DFT results

Experimentally, MoB (I41/amd) has a formation enthalpy of -104 kJ/mol (at 298 K). DFT-PBE predicts that MoB (I41/amd) has an energy of formation of -0.51 eV per atom.
r²SCAN+rVV10 gives Tl₂BrCl (Pmn2₁, no. 31) an energy of formation of -1.07 eV per atom.
r²SCAN+U gives TcMnLa₂O₆ (P2₁/c, no. 14) an energy of formation of -2.93 eV per atom.
Experiment gives NaOH (α, Cmcm) a formation enthalpy of -426.6 kJ/mol (298 K). DFT-PBE predicts that NaOH (C2/c) has an energy of formation of -1.30 eV per atom.
DFT-r2SCAN gives TiCo2Pd (P4/mmm) an energy of formation of -0.29 eV per atom.
DFT-PBE gives Ca₄GdO₁₀B₃ (Cm, no. 8) an energy of formation of -2.98 eV per atom.
Experiment gives PdS (P42/m) a formation enthalpy of -75 kJ/mol. DFT-r2SCAN gives PdS (P4₂/mmc, no. 131) an energy of formation of -0.46 eV per atom.
r²SCAN+rVV10 gives Au₃Cs₃As₂ (R-3m, no. 166) an energy of formation of -0.59 eV per atom.